Calculated properties

* SO$_2$ (space group Aea2), under uniaxial strain of -0.8% in the [100] direction: r2SCAN+D3(BJ) median energy of the optical transitions 9.461 eV, energy relative to the unstrained cell 0.047 meV/atom, uniaxial stress, positive in tension -0.175 GPa
* BaCdS$_2$O$_8$ (space group R$\bar{3}$): MACE-MPA-0 (machine-learned potential) (remark: without LO-TO splitting) highest zone-center phonon frequency 1081 cm-1
* FeRu2Ga (space group Fm-3m), at 6 GPa: GGA-PBEsol volume 12.6 Å³/atom
* BaAgAsS$_4$ (space group I$\bar{4}$): HSE06 calculated band gap 3.03 eV
* LaAu$_4$Ag (space group F$\bar{4}$3m): HSE06 density of states within about 0.2 eV of the Fermi level 0.471 states/eV per atom
* Mn$_8$Ru$_3$Pd (space group P4/mmm): GGA-PBEsol (remark: doubtful) volume 12.4 Å³/atom
* ScFeAl$_2$ (space group Cmcm), alternating spin-up and spin-down (001) planes: optPBE-vdW density of states within about 0.4 eV of the Fermi level 0.922 states/eV per atom, largest spin moment on one atom 0.000 μB
* Ir$_2$NiSi$_2$ (space group P3m1): GAM volume 14.9 Å³/atom
* ZnGeP$_2$ (space group Pmm2): EV93 onset of strong absorption (10 per μm) 2.029 eV, reflectance at 589 nm 31.90 %, refractive index at 589 nm 3.518, extinction coefficient at 589 nm 0.500, refractive index at 193 nm 1.553, extinction coefficient at 193 nm 2.563; vs expt.: ZnGeP2 (I-42d): refractive index = 3.14 (at 2300 nm)
* VCo$_3$ (space group P6$_3$/mmc), -1.5% (0001) biaxial strain: r²SCAN volume 10.3 Å³/atom; vs expt.: unstrained VCo3 (P6/mmm): volume = 11.21 Å³/atom (diffraction)
* Li$_2$SnTe$_3$ (space group Imm2): HSE06 calculated band gap 1.15 eV
* Hf$_2$Ti$_2$Hg$_2$AlGa (space group Pmm2): HSE06 formation energy -0.25 eV/atom
* Mg4GaSn5 (space group P4/mmm): GGA-PBEsol volume 23.1 Å³/atom
* TlCrF$_6$ (space group R$\bar{3}$): TASK net magnetic moment 0.38 μB/atom
* Sc$_2$FeAl$_4$Sn$_2$ (space group I4/mmm): AM05 volume 18.6 Å³/atom
* Rh$_2$Pd$_2$SbAs (space group P4mm), under uniaxial strain of +1% in the [110] direction: GGA-PBEsol calculated band gap 0.00 eV